Calculated properties

Crystal & Space group & Theory & Result & lab value \\
\hline
SnTe & Pnma, orthorhombic & optB86b-vdW & volume per atom 31.8 A^3/atom & SnTe (Fm-3m): volume = 31.11 Å³/atom (diffraction) \\
GaAl4Sb5 & Imm2 & Boltzmann equation in r2SCAN & off-diagonal fraction κ$_{OD}$/κ$_{L}$ at 300 K (BTE, r2SCAN) 0.44 %; highest-to-lowest directional ratio of lattice thermal conductivity κ$_{l}$ at 300 K obtained by solving the BTE with r2SCAN force constants 1.31; lowest directional κ$_{L}$ at 300 K (r2SCAN, phonon BTE) 33.20 W/(m·K); average frequency-normalised phonon linewidth at 300 K (Boltzmann transport, r2SCAN) 0.30 %; κ$_{l}$,avg at T = 300 K (r²SCAN) 38.0 W/(m·K) & - \\
CuMg$_{2}$AlSe$_{4}$ & I$\bar{4}$2m, tetragonal & DFT (r2SCAN) & crystallographic density D$_{x}$ 3.95 g/cm³; E$_{compound}$ − E$_{competing}$ phases 18 meV atom⁻¹; cohesive energy 3.72 eV/atom & - \\
MgBe$_{2}$Se$_{3}$ & Cc, monoclinic & TASK & TASK-calculated energy separation between the lowest direct gap and the fundamental gap 0.28 eV & - \\